## SbB5N6 (P3m1, #156)
GFN1-xTB (tight binding) results
atomic volume: 7 Å^3/atom

## Bi3AsO7 (P-1, #2), +0.5% biaxial strain in the (001) plane
DFT-PBE results
CBM effective mass: 0.92 m0

## V2BiTaO10 (Pm, #6)
CHGNet 0.3.0 (machine-learned potential) results
atomic volume: 14 Å^3/atom

## BaPb2As2O8 (P1), +2% biaxial strain in the (010) plane
DFT-PBE results
atomic volume: 17 Å^3/atom

## ordered Si0.375Ge0.625 (P-43m, #215), +1% biaxial strain in the (001) plane
DFT (LDA) results
strain energy: 2.033 meV per atom
mean biaxial stress (tension positive): 1.531 GPa

## Bi3SbSe6 (R-3m)
PBE+D3(BJ) results
ΔEf: -0.4 eV/atom

## V3TiO8 (P2/m, #10), at 10 GPa
DFT-r2SCAN results
atomic volume: 10 Å^3/atom

## ZrHf2S6 (C2/m, #12), -4.5% biaxial strain in the (001) plane
PET-OMat-S+D3(BJ) (machine-learned potential) results
strain energy: 32.52 meV per atom
mean biaxial stress (tension positive): -5.642 GPa

## MoW2TaS8 (P-6m2, #187), +1% biaxial strain in the (0001) plane, other dimensions held
r2SCAN+rVV10 results
DOS within ~0.4 eV of EF: 0.167 states/eV per atom

## LiMnS2 (R-3m), -0.75% biaxial strain in the (10-10) plane
DFT-PBE results
remark: not the ground state
lattice constant c: 17.96 angstrom
ρ_calc: 3.249 g/cm^3
nearest-neighbor distance averaged over all atoms: 2.484 angstrom
minimum distance from Mn to its nearest neighbors: 2.445 angstrom
first-shell Mn bond distance (max.): 2.468 angstrom
strain perpendicular to the (10-10) plane: 0.524 %

## ordered Sn0.25Ge0.25Si0.5O2 (C2, #5), -2% uniaxial strain along [100]
DFT-PBE results
lattice constant a: 7.127 angstrom
lattice constant b: 7.291 angstrom
lattice constant c: 7.372 angstrom
ρ_calc: 3.255 g/cm^3
nearest-neighbor distance averaged over all atoms: 1.684 angstrom
minimum distance from O to its nearest neighbors: 1.647 angstrom

## rock-salt AgBr (Fm-3m)
DFT-HSE06 results
computed direct gap Eg,dir: 4.007 eV
observed: AgBr (phase not stated): smallest direct gap 4.44 eV (4.2 K, exciton peak plus binding energy, optical absorption)

## ordered MnGa0.5Al0.5Sn (P4mm, #99), spins alternating (110) planes
LAK results
remark: doubtful: it includes the strain energy of another functional's geometry
ΔE vs. FM start: 67.11 meV per Mn atom

## ZnPbTe2 (R3m, #160)
AM05 results
ΔEf: -0.2 eV/atom

## ordered SrZr0.5Hf0.5O3 (Amm2, #38)
DFT-PBE results
remark: doubtful
hole eff. mass (directional harmonic avg.): 1.361 m0

## ordered Ga0.25Al0.75N (P-43m, #215), -3% biaxial strain in the (001) plane
DFT-PBEsol results
computed direct gap Eg,dir: 3.151 eV
observed: Ga0.25Al0.75N (alloy, P63mc): band gap 5.2 eV (film, doped, 295 K, photoluminescence)